According to r²SCAN, monoclinic silver rhodium oxide (AgRh2O4) [P2/m] has a volume of 14.3 Å³/atom. In experiments on K2SiO3 (P21/c), the volume is 16.80 Å³/atom (diffraction). According to r²SCAN, K2SiO3 [Cmcm] has a volume of 16.5 Å³/atom. In experiments on Gd2Mo3O12 (Pba2), the volume is 17.03 Å³/atom (diffraction). According to r²SCAN, orthorhombic Gd2Mo3O12 has a volume of 17.1 Å³/atom. According to r²SCAN, Zr19TiSnSb12N3 [P312] has a volume of 20.5 Å³/atom. At the r²SCAN level, tetragonal Ti2Co2GeTe [P-4m2] shows a volume of 15.6 Å³/atom. According to r2SCAN+rVV10, LuY3S6 [P21/m] has a volume of 21.1 Å³/atom. At the r²SCAN level, ZrBeSi [P63/mmc] shows a volume of 14.5 Å³/atom. According to r²SCAN, cubic cesium barium zirconium oxide (CsBaZr2O6) [Fm-3m] has a volume of 15.3 Å³/atom. At the r²SCAN level, cubic intermetallic Fe3Co4Ga [Im-3m] shows a volume of 11.5 Å³/atom. At the r²SCAN level, Ta2NbOs2 [I4/mmm] shows a volume of 16.5 Å³/atom. At the r²SCAN level, monoclinic lanthanum bismuth oxide (La6Bi8O21) [C2/m] shows a volume of 18.3 Å³/atom. Experimentally, TlAgI2 (I4/mcm) has a volume of 33.30 Å³/atom (diffraction). At the r²SCAN level, tetragonal thallium silver iodide (TlAgI2) [I4/mcm] shows a volume of 34.4 Å³/atom. At the r2SCAN+rVV10 level, monoclinic Al3AsS3 [Pc] shows a volume of 22.2 Å³/atom. According to r²SCAN, CaHfAs2 [R-3m] has a volume of 22.8 Å³/atom. At the r2SCAN+U level, triclinic Cs16Li16Co7O27(BO3)(O2) [P1] shows a volume of 16.6 Å³/atom. At the r2SCAN+rVV10 level, InGa2AsTe2Se [Pmm2] shows a volume of 29.1 Å³/atom. As measured, Cs2NaYBr6 (Fm-3m) has a volume of 36.12 Å³/atom (diffraction). According to r²SCAN, rhombohedral cesium sodium yttrium bromide (Cs2NaYBr6) [R-3m] has a volume of 37.0 Å³/atom. According to r²SCAN, CsPd2Sn [Pmmn] has a volume of 29.8 Å³/atom. According to rev-vdW-DF2, orthorhombic intermetallic Ni4AgBi5 [Cmcm] has a volume of 20.8 Å³/atom. According to r²SCAN, orthorhombic lithium zinc niobium nitride (Li5ZnNbN4) [Pmmn] has a volume of 10.2 Å³/atom. At the r²SCAN level, monoclinic Si4B4O7N4H2 [Pm] shows a volume of 14.1 Å³/atom. At the r²SCAN level, tetragonal Cu3ZnAl2Si5AsP12 [I-4] shows a volume of 18.5 Å³/atom. According to r2SCAN+rVV10, MgSi24As28 [C2/m] has a volume of 22.6 Å³/atom. According to r²SCAN, Rh3Si [I4/mcm] has a volume of 13.3 Å³/atom. At the r²SCAN level, orthorhombic intermetallic Tc2CoRu [Pmmn] shows a volume of 12.9 Å³/atom. At the r²SCAN level, Pt3Au [R-3m] shows a volume of 15.8 Å³/atom. According to r2SCAN+rVV10, orthorhombic intermetallic Ba7Rh2Bi [Cmc2_1] has a volume of 41.0 Å³/atom. According to r2SCAN+U, LiFeGeO4 [Pnma] has a volume of 10.5 Å³/atom. At the GGA-PBEsol level, beta-Mn-type Mo3Al2C shows a volume of 13.2 Å³/atom. According to r2SCAN+rVV10, monoclinic BiZn6InSn4O6 [Pm] has a volume of 17.0 Å³/atom. At the r2SCAN+rVV10 level, rhombohedral SrMgSbBr [R-3m] shows a volume of 31.7 Å³/atom. At the r2SCAN+rVV10 level, hexagonal scandium indium selenide (ScInSe2) [P6_3/mmc] shows a volume of 24.9 Å³/atom.